{"compound": "tetragonal ZnTiN2", "space_group": "I4_1/amd", "method": "TM", "average volume per atom [Å³ per atom]": 9.8}
{"compound": "rhombohedral Sc4SSe3Te2", "space_group": "R3m", "method": "r2SCAN+D3(BJ)", "average volume per atom [Å³ per atom]": 25.5}
{"compound": "orthorhombic Sc4P2SbAsO16", "space_group": "Immm", "system": "uniaxial [010] strain of -2.4%", "method": "r2SCAN meta-GGA", "average volume per atom [Å³ per atom]": 10.2}
{"compound": "trigonal Ga2B2As3Sb", "space_group": "P3m1", "system": "biaxial ε∥ = +2%, (10-10) plane", "method": "r2SCAN meta-GGA", "average volume per atom [Å³ per atom]": 19.9}
{"compound": "monoclinic MgYPd4SnPb", "space_group": "C2/m", "system": "P = 20 GPa", "method": "r2SCAN meta-GGA", "average volume per atom [Å³ per atom]": 16.3}
{"compound": "rhombohedral Ti2PtAl3", "space_group": "R-3m", "method": "HSEsol+SOC", "average volume per atom [Å³ per atom]": 15.2}
{"compound": "tetragonal RuSn2", "space_group": "I4/mcm", "system": "uniaxial [100] strain of -2.4%", "method": "r2SCAN meta-GGA", "average volume per atom [Å³ per atom]": 19.4, "measured": "unstrained RuSn2 (I4/mcm): volume 19.37 Å³/atom (diffraction)"}
{"compound": "orthorhombic CsRbCaH4", "space_group": "Cmcm", "method": "PET-OMat-S (machine-learned potential)", "average volume per atom [Å³ per atom]": 22.7}